DFT results

## RbLuHgSe$_{3}$ (rubidium lutetium mercury selenide) in Cmcm
r2SCAN+rVV10 results
energy of formation: -1.4 eV/atom

## Ba3AsBr3 in P2/m
r2SCAN+rVV10 results
energy above competing phases: 38 meV/atom

## CaCu5-type LaCu$_{5}$
r2SCAN+rVV10 results
net moment: 0.0 μB/atom

## arsenic sulfoiodide (AsSI) in P2$_{1}$/c
HSE06 results
computed least direct gap: 2.77 eV

## cherepanovite (rhodium monoarsenide)
anisotropic Eliashberg theory in r2SCAN results
superconducting temperature by anisotropic Eliashberg theory in r2SCAN: 0.8 K
measured: superconducting temperature 0.58 K (B31)

## LiTlO$_{2}$ (lithium thallium oxide) in Fd$\bar{3}$m
r2SCAN results
remark: without LO-TO splitting
top optical phonon: 451 cm-1

## Ba$_{2}$(BH$_{4}$)Br$_{3}$ in R3m
r2SCAN+rVV10 results
volume: 22 Å³/atom

## ScIn$_{3}$O$_{6}$ (scandium indium oxide) in R3
HSE06 results
computed band gap: 3.8 eV

## RbLiZnO$_{2}$ (rubidium lithium zinc oxide) in I$\bar{4}$m2
PBEsol, with HSE06's band energies results
momentum relaxation time of electrons: 11 fs
electron mobility from full matrix elements, along the best axis: 54 cm²/(V s)
electrons' density-of-states mass on HSE06's bands: 0.35 mₑ
weighted electron mobility, the mobility times the density-of-states mass to the power 3/2: 11 cm²/(V s)
electron mobility along c, where the crystal is tetragonal, trigonal or hexagonal: 51 cm²/(V s)
electron mobility in the basal plane, where the crystal is tetragonal, trigonal or hexagonal: 54 cm²/(V s)

## Li2SnTeO6 in R3
r2SCAN results
computed band gap: 2.7 eV
measured: Li2SnTeO6 (Pnn2): band gap 4.0 eV

## intermetallic BaPd$_{2}$Sn$_{2}$ in P4/nmm
PBEsol results
computed band gap: 0.0 eV

## Li4Cd3ZnP4 in I-42m, gap: HSE06, wavelength: 1550, thickness: 500
r2SCAN with independent particles and HSE06's gap, at long wavelengths results
long-wave refractive index by independent particles: 2.96
long-wave birefringence by independent particles: 0.005

## Cs2Hf2TaF15 in P4/m
r2SCAN results
electronic permittivity: 1.81
lowest optical vibration at Γ: -21 cm⁻¹
highest vibration at Γ, with the longitudinal shift: 705 cm⁻¹

## half-Heusler LiCdAs in F$\bar{4}$3m
r2SCAN results
net moment: 0.0 μB/atom

## thallium bismuth sulfide (TlBiS$_{2}$) in R3m, gap: HSE06, wavelength: 589, thickness: 500
an independent-particle absorption spectrum (r2SCAN+rVV10, shifted to HSE06's gap) results
computed height of the onset of absorption above the band gap: 0.56 eV
spread of the onset of absorption between polarisations: 0.59 eV
absorption coefficient at 589 nm: 3.33 per μm
limiting solar efficiency of a film 500 nm thick: 21.3 %
refractive index at 589 nm: 4.51
birefringence at 589 nm: 0.392

## TlAlSe$_{2}$ (thallium aluminum selenide) in I4/mcm
r2SCAN+rVV10 results
mean electron mass: 0.29 m_e